DFT results

The (100) surface plane of tetragonal ordered ZnS₀.₈Te₀.₂ (I4̄m2) (5.9 Å thin film) was studied in PET-OMat-S (machine-learned potential), where its E_surf equals 0.36 J/m2.
A neutral Rh antisite on the Sc site (Rh_Sc) in CsCl-type ScRh (32-atom supercell, Rh-rich conditions) was studied in DFT (PBEsol), where its energy of formation equals 0.17 eV.
Experiment gives bulk Sb2Te3 (R-3m) a band gap of 0.28 eV. Within HSE03, an isolated sheet of orthorhombic Sb₂Te₃ (Pnma) (2 layers thick) is found to have a computed E_gap of 0.74 eV.
An isolated sheet of In₃AlGa₂Se₆ was studied in DFT (PBEsol), where its computed E_gap equals 1.70 eV.
Within DFT (PBE), tetragonal SiC₇ (P4̄2m) (-1% biaxial strain in the (001) plane) is found to have a computed largest eigenvalue gap in the neighborhood of the Fermi level of 2.535 eV and a computed HOMO-LUMO gap of 2.535 eV.
Within HSE06@PBE, the (110) surface plane of tetragonal ordered Sn₀.₂₅Si₀.₂₅Ge₀.₅ (I4̄2d) (8.2 Å film with H-terminated surfaces) is found to have a computed lowest direct bandgap of 1.726 eV.
Within DFT (LDA), a (101̄0)-oriented film of InN (thickness ≈ 12 Å, B substituted for the outermost In) (remark: doubtful: the gap is so narrow that the bands may be crossed or inverted) is found to have a computed lowest direct bandgap of 0.112 eV.
Experiment gives Ga0.5In0.5As (alloy, F-43m) a band gap of 0.72 eV (polycrystal, 300 K, direct, n = 5e16 to 2.5e18 cm-3, photoconductivity). Within HSE06+D3(BJ), the (11-20) surface of InGaAs2 (P3m1) (8.4 Å film) is found to have a computed lowest direct bandgap of 1.748 eV.
Cd on the In site (Cd_In) (site 3 of 3) in rhombohedral ScIn₃O₆ (R3) (sublattice concentration 1/12) was studied in DFT (LDA), where its substitution energy equals 3.18 eV.
Within PBE+D3(BJ), an isolated sheet of rhombohedral Zn₂PBr (R3m) (2 layers thick) is found to have an energy of cleavage of 0.32 J/m2.
Within DFT (PBEsol), the (101̄0) surface plane of hexagonal-diamond Ge (P6₃/mmc) (6.9 Å film with H-terminated surfaces) is found to have a film thickness t between the outermost non-hydrogen atom centers of 4.527 Å and a closest contact distance among atoms other than hydrogen of 2.443 Å.
The neutral Fe vacancy (Vac_Fe) in tetragonal V₂FePd (P4/mmm) (32-atom simulation cell, with respect to the elemental phases) was studied in PW91 (remark: doubtful: it includes the strain energy of another functional's geometry), where its energy of formation equals 2.12 eV.
WMo3N4 (P-6m2) was studied in DFT (r2SCAN), where its average DOS within approximately ±0.4 eV of the Fermi level equals 0.355 states/eV per atom.
As on the Se site (As_Se) (site 2 of 4) in hexagonal NbW₃Se₈ (P6̄m2) (sublattice concentration 1/24) was studied in r²SCAN+rVV10, where its substitution energy equals 1.58 eV.
Within DFT (PBE), N on the C site (N_C) (3-fold site) in hexagonal TiAl₃C₃ (P6₃/mmc) (sublattice concentration 1/18) is found to have a cell parameter a of 3.309 Å, a lattice constant c of 16.33 Å, a ⟨dNN⟩ (dopant site, 3-fold coordination) of 1.933 Å and a volume change per atom of -0.071 %.
The (100) surface plane of tetragonal ordered Al₀.₅Ga₀.₅As (P4̄m2) (18.3 Å thin film) was studied in DFT (PBE), where its computed lowest direct bandgap equals 1.136 eV.
The (001) surface plane of alpha-cristobalite-like CO₂ (P4₁2₁2) (12.7 Å thin film) was studied in DFT (r2SCAN), where its E_surf equals -0.52 J/m2.
Within DFT (LDA), the (112̄0) surface plane of rhombohedral ordered Ga₀.₅Al₀.₅As₀.₇₅Sb₀.₂₅ (R3m) (6.2 Å thin film) is found to have an ionisation energy of 5.17 eV.
rhombohedral ordered Na₀.₅Li₀.₅NbO₃ (R3) was studied in PET-OMat-S (machine-learned potential), where its mean atomic volume equals 12.0 Å3/atom.
Si on the Ga site (Si_Ga) (site 2 of 2) in monoclinic Ga₂NbSbO₈ (Cm) (sublattice concentration 1/8) was studied in PET-OMat-S (machine-learned potential), where its substitution energy equals -1.76 eV.
Within MACE-MPA-0 (machine-learned potential), InGaP2 (P3m1) is found to have a ΔEf of -0.29 eV atom⁻¹.
The (0001) surface of InGaO3 (R-3) (14.0 Å film) was studied in PBE+D3, where its ionisation energy equals 5.99 eV.
Substitutional P (P_Sn) (site 1 of 2) in hexagonal Sn (P6₃/mmc) (12.5% P substitution) was studied in DFT (PBEsol), where its cell parameter a equals 4.593 Å, its lattice constant c equals 14.30 Å, its ⟨dNN⟩ (dopant site, 4-fold coordination) equals 2.649 Å and its volume change per atom equals -6.215 %.
Within hybrid DFT (HSE06), the (010) surface plane of orthorhombic Zr₄CrN₅ (Immm) (9.0 Å thin film) (remark: doubtful: this k-mesh is coarse for a metal) is found to have a workfunction of 2.01 eV.
Within PBE+D3(BJ), a neutral H interstitial in Hf3SnS8 (P-3m1) (36-atom cell) is found to have a maximum displacement of a host atom from its unrelaxed position of 0.214 Å.
trigonal GeSi₃C₃Sn (P3m1) was studied in DFT (LDA), where its average DOS within approximately ±0.4 eV of the Fermi level equals 0.172 states/eV per atom.
The (110) surface plane of tetragonal CeHfN₂ (P4/mmm) (7.1 Å thin film) was studied in DFT (PBEsol) (remark: doubtful), where its average DOS within approximately ±0.2 eV of the Fermi level equals 0.669 states/eV per atom.
The (001) surface plane of CrB-type NiB (7.4 Å thin film) was studied in DFT (PBEsol), where its E_surf equals 2.84 J/m2.
monoclinic ordered Zn₃Al₁.₅Ga₀.₅O₆ (Pm) was studied in hybrid DFT (HSE06) (remark: doubtful: it includes the strain energy of another functional's geometry), where its Zn₃Ga₂O₆–Zn₃Al₂O₆ mixing energy (R3m endmembers as reference) equals 14.01 meV atom⁻¹.
The neutral O vacancy (V_O) (site 1 of 2) in tetragonal LuSi₂TaO₈ (I4̄) (24-atom simulation cell, with respect to the elemental phases) was studied in DFT (PBE), where its energy of formation equals 5.33 eV.
B6N3AsP2 (P31m) was studied in PET-OMat-S (machine-learned potential), where its aggregate compressional wave velocity VP equals 10.35 km/s, its shear sound speed (polycrystalline) equals 6.300 km/s and its θD^el equals 991.0 K.
Within optB86b-vdW, an isolated sheet of trigonal SiSSe (P3m1) (2 layers thick) (remark: doubtful) is found to have an ionisation energy of 5.56 eV.